Computed values

* chalcopyrite AgInS2 (space group I-42d), +2% uniaxial strain along [100], other dimensions held: PBEsol (remark: without LO-TO splitting) maximum zone-center phonon frequency (no LO-TO splitting) 305 cm^-1
* CsGaH2 (space group No. 63): PET-OMAD-S (machine-learned potential) (remark: without LO-TO splitting) maximum zone-center phonon frequency (no LO-TO splitting) 1576 cm^-1
* SbScF6 (space group No. 148): r2SCAN (remark: without LO-TO splitting) maximum zone-center phonon frequency (no LO-TO splitting) 570 cm^-1
* CdMg2S2Se (space group No. 160), P = 8 GPa: HSE06 (remark: without LO-TO splitting) maximum zone-center phonon frequency (no LO-TO splitting) 395 cm^-1
* AgYSSe (space group No. 160), with the lattice vectors of NaYSSe: PBEsol+D3(BJ)+SOC (remark: without LO-TO splitting) maximum zone-center phonon frequency (no LO-TO splitting) 240 cm^-1
* Be2Zn2SeS3 (space group No. 5): PBEsol (remark: without LO-TO splitting) maximum zone-center phonon frequency (no LO-TO splitting) 560 cm^-1
* CaWF6 (space group No. 225): r2SCAN (remark: without LO-TO splitting) maximum zone-center phonon frequency (no LO-TO splitting) 662 cm^-1
* Sn4PbGeS2Te4 (space group No. 8): r2SCAN (remark: without LO-TO splitting) maximum zone-center phonon frequency (no LO-TO splitting) 253 cm^-1
* rocksalt ZrC, under biaxial strain of -3% in the (110) plane: HSE06 (remark: without LO-TO splitting) maximum zone-center phonon frequency (no LO-TO splitting) 508 cm^-1; vs experiment: unstrained ZrC (Fm-3m): zone-centre TO phonon = 13 THz (zone-centre optical mode, TO and LO not distinguished)
* Ta2VN3 (space group No. 46): PBEsol (remark: without LO-TO splitting) maximum zone-center phonon frequency (no LO-TO splitting) 740 cm^-1
* Ag10InSn (space group No. 12), under biaxial strain of +1.5% in the (001) plane: PBEsol (remark: without LO-TO splitting) maximum zone-center phonon frequency (no LO-TO splitting) 168 cm^-1
* MgCuO2 (space group No. 67): SevenNet-0 (machine-learned potential) (remark: without LO-TO splitting) maximum zone-center phonon frequency (no LO-TO splitting) 489 cm^-1
* Sn7STe6 (space group No. 166): r2SCAN (remark: without LO-TO splitting) maximum zone-center phonon frequency (no LO-TO splitting) 183 cm^-1
* ZrRu4Zn2Ge (space group No. 123): PET-OMat-S (machine-learned potential) (remark: without LO-TO splitting) maximum zone-center phonon frequency (no LO-TO splitting) 251 cm^-1
* CdSn4Se4Te (space group No. 44), with the lattice vectors of CdZn4Se4Te: PET-OMat-S (machine-learned potential) (remark: without LO-TO splitting) maximum zone-center phonon frequency (no LO-TO splitting) 276 cm^-1
* ZrP2O6F2 (space group No. 164): r2SCAN+D3(BJ) (remark: without LO-TO splitting) maximum zone-center phonon frequency (no LO-TO splitting) 1156 cm^-1
* CsNaS (space group P63/mmc): PBEsol (remark: without LO-TO splitting) maximum zone-center phonon frequency (no LO-TO splitting) 232 cm^-1
* pseudocubic Si3P4 (space group No. 215): PET-OMAD-S (machine-learned potential) (remark: without LO-TO splitting) maximum zone-center phonon frequency (no LO-TO splitting) 495 cm^-1; vs experiment: Si3P4 (P-43m): highest zone-centre phonon = 494 cm⁻¹ (nanostructure, infrared absorption)
* ZrNi2Cu (space group No. 139): MACE-MPA-0 (machine-learned potential) (remark: without LO-TO splitting) maximum zone-center phonon frequency (no LO-TO splitting) 212 cm^-1
* Al3Ga2Sb2As3 (space group No. 8), under biaxial strain of +1% in the (001) plane, other dimensions fixed: PET-OMAD-S (machine-learned potential) (remark: without LO-TO splitting) maximum zone-center phonon frequency (no LO-TO splitting) 336 cm^-1
* TaC2 (space group No. 191), with the lattice vectors of TaB2: PET-MAD-S 1.6 (machine-learned potential) (remark: without LO-TO splitting) maximum zone-center phonon frequency (no LO-TO splitting) 389 cm^-1
* Zr6MoW3 (space group No. 38): r2SCAN (remark: without LO-TO splitting) maximum zone-center phonon frequency (no LO-TO splitting) 213 cm^-1
* SrPdO3 (space group No. 12), under biaxial strain of -1% in the (010) plane: r2SCAN (remark: without LO-TO splitting) maximum zone-center phonon frequency (no LO-TO splitting) 624 cm^-1
* As4Se3Te3 (space group No. 8), under biaxial strain of -3% in the (100) plane: r2SCAN+D3(BJ) (remark: without LO-TO splitting) maximum zone-center phonon frequency (no LO-TO splitting) 246 cm^-1